When SrPbZr2O6 (space group P4/mmm) is calculated with SevenNet-0 (machine-learned potential), the mean atomic volume is 14.8 Å^3/atom.

We ran TASK on orthorhombic SnS (space group Pnma) (-2.4% biaxial strain parallel to (010), zero out-of-plane strain) (remark: doubtful: the k-points may have missed a band edge, or a crossing of bands) and found that its calculated minimum direct band gap is 1.420 eV. Experimentally, unstrained SnS (Pnma) has a smallest direct gap of 1.23 eV (20 K, photoreflectance).

When a 2D sheet of RuNiBr6 (lattice fixed to that of RuNiCl6) is calculated with PBEsol, the average nearest-neighbor distance is 2.387 Å, the vertical height h between the lowest and highest atoms is 2.846 Å and the Br-site bond length averaged over the 2 nearest neighbours is 2.410 Å.

We ran PET-MAD-S 1.6 (machine-learned potential) on trigonal PbZnSe2 (space group P3m1) and found that its formation energy is -0.61 eV atom⁻¹.

When hexagonal SiGe (space group P6_3/mmc) is calculated with WC (remark: doubtful: it includes the strain energy of another functional's geometry), the total energy with respect to the P3m1 structure is 274.1 meV atom⁻¹.

When perovskite BaSnO3 is calculated with GW (G0W0@PBE), the calculated minimum direct band gap is 2.560 eV. Experimentally, it has a smallest direct gap of 3.5 eV (single crystal, onset of direct absorption, approximate, ellipsometry).

When rhombohedral Li2CuTlAs2 (space group R3m) (at p = 10 GPa) is calculated with PBEsol, the density of states within about 0.2 eV of the Fermi energy is 0.102 states/eV per atom.

We ran r2SCAN on orthorhombic RbNb2O5 (space group Cmmm) ((001)-plane biaxial strain: -0.75%) and found that its calculated electronic band gap is 0.00 eV.

We ran HSE06@PBE on Mg4Zr2SiGeN8 (space group P1) and found that its calculated electronic band gap is 3.91 eV.

We ran PBE on rhombohedral CrZrCN (space group R3m) (lattice fixed to that of CrTiCN) and found that its average nearest-neighbor distance is 2.058 Å and its Zr-site bond length averaged over the 6 nearest neighbours is 2.189 Å.

When EuLaCo2Ge4 (space group Immm) is calculated with PBE+U, the maximum site-projected spin moment is 6.640 μ_B.

We ran PBEsol on rhombohedral Ti2Mo2C3 (space group R3m) ((0001)-plane biaxial strain: +1%) and found that its length of lattice vector a is 3.047 Å, its unit-cell parameter c is 29.51 Å, its volumetric mass density is 6.795 g/cc, its average nearest-neighbor distance is 2.119 Å, its distance from molybdenum to the closest atom in its first coordination shell is 2.143 Å and its longest Mo–X distance (X = first-shell neighbor) is 2.216 Å.

We ran PBEsol on cubic FeRu (space group Pm-3m) ((001)-plane biaxial strain: +2%) and found that its net spin moment is 0.00 μB/atom.

We ran SevenNet-l3i5 (machine-learned potential) on trigonal YScInN3 (space group P3m1) and found that its frequency of the lowest Γ-point optical mode (negative values denote imaginary frequencies) is 105.8 cm^-1.

When Janus SnSSe (space group P3m1) is calculated with GW (G0W0@PBE), the calculated minimum direct band gap is 1.816 eV.

We ran AM05 on tetragonal CuMnSb (space group I-4m2) and found that its density of states within about 0.4 eV of the Fermi energy is 0.358 states/eV per atom and its maximum site-projected spin moment is 4.005 μ_B. Measurements on CuMnSb (F-43m) find an ordered moment of 3.8 μB (single crystal, for Mn, single-crystal neutron diffraction at low temperature).

We ran PBEsol on wurtzite AlSb ((11-20)-plane biaxial strain: -1%) and found that its calculated electronic band gap is 0.87 eV. Experiment gives unstrained AlSb (sphalerite, F-43m) a band gap of 1.6 eV (298 K).

When ZrGe3O8 (space group P-4m2) is calculated with PBE, the mean atomic volume is 11.8 Å^3/atom.

When Na2CoF5 (space group C2/c) is calculated with PBE+U, the length of lattice vector a is 11.54 Å, the unit cell dimension b is 5.501 Å, the unit-cell parameter c is 7.526 Å and the conventional unit-cell parameter β is 113.6 °.

We ran LDA on Nb3Co3Ge2Si (space group P-62m) (-2% biaxial strain in the (10-10) plane) and found that its density of states within about 0.2 eV of the Fermi energy is 0.902 states/eV per atom and its maximum site-projected spin moment is 0.000 μ_B.

We ran r2SCAN on monoclinic Y2ScIn3N6 (space group C2) (under uniaxial strain of +1.6% in the [001] direction) and found that its electron effective mass is 0.19 m_0.

When monoclinic AlGa2N3 (space group Cc) is calculated with PBEsol, the hole conductivity effective mass (directional harmonic mean) is 0.476 m_0.

We ran PBE on monoclinic La4O4SSe (space group P2/m) (+3.6% biaxial strain parallel to (001), zero out-of-plane strain) and found that its calculated electronic band gap is 2.44 eV.

We ran PBEsol on monoclinic InCrV2O8 (space group C2/m) ((001)-plane biaxial strain: -3%) and found that its calculated electronic band gap is 0.98 eV.

When rhombohedral CdZn4S4Se (space group R3m) ((0001)-plane biaxial strain: -0.75%) is calculated with PET-MAD-S 1.6 (machine-learned potential), the elastic strain energy is 0.943 meV atom⁻¹ and the mean in-plane stress (negative in compression) is -0.973 GPa.

When Ag7CuNi4Sn4 (space group Pm) is calculated with LDA, the density of states within about 0.4 eV of the Fermi energy is 0.446 states/eV per atom.

We ran LDA on hexagonal BN (space group P-6m2) (remark: without LO-TO splitting) and found that its maximum zone-center phonon frequency (no LO-TO splitting) is 1393 cm^-1. As measured, BN (hexagonal, P63/mmc) has a highest zone-centre phonon of 1370 cm⁻¹ (Lorentz oscillator parameters from literature infrared data).

When rhombohedral In3AlAs4 (space group R3m) ((0001)-plane biaxial strain: -0.8%) is calculated with PET-MAD-S 1.6 (machine-learned potential), the mean atomic volume is 26.7 Å^3/atom.

We ran HSE06 on tetragonal Ba2ZrTiO6 (space group P4/mmm) and found that its calculated minimum direct band gap is 3.846 eV.

We ran PET-OMAD-S (machine-learned potential) on trigonal ZrNb3Mo2N6 (space group P3m1) ((0001)-plane biaxial strain: +2.4%) and found that its mean atomic volume is 10.9 Å^3/atom.

When orthorhombic MnFe2Co4Ni5 (space group Pmm2) (+1.6% biaxial strain parallel to (001), zero out-of-plane strain) is calculated with MACE-MPA-0 (machine-learned potential), the elastic strain energy is 6.395 meV atom⁻¹ and the mean in-plane stress (negative in compression) is 5.508 GPa.

When HgZnSe2 (space group P63mc) is calculated with TASK, the calculated minimum direct band gap is 0.865 eV.